RuZn2Si (P6_3/mmc), (10-10) facet, 3.4 Å film / r2SCAN / calculated band gap 0.00 eV
CoPt2Cu (R3m), (11-20) facet, 5.3 Å film / r2SCAN / calculated band gap 0.00 eV
PdPt2Sb2 (R-3m) / HSE06 / calculated band gap 0.00 eV
RhBr3 (C2/m), 2D form, 3 layers / HSE06+D3 / calculated band gap 2.73 eV
ScZrIrAg (F-43m) / optB88-vdW / calculated band gap 0.00 eV
ScNbO4 (C2/m), (100) surface, 12.3 Å film / HSE06 / calculated band gap 4.61 eV; vs experimental value: bulk ScNbO4 (monoclinic wolframite-type, P2/c): band gap = 4.8 eV (powder, UV-vis diffuse reflectance)
SrTiSb2 (R-3m) / HSE06 / calculated band gap 0.00 eV
Ta2AlO6 (P4_2/mnm), (001) facet, 17.9 Å film / HSE06 / calculated band gap 1.87 eV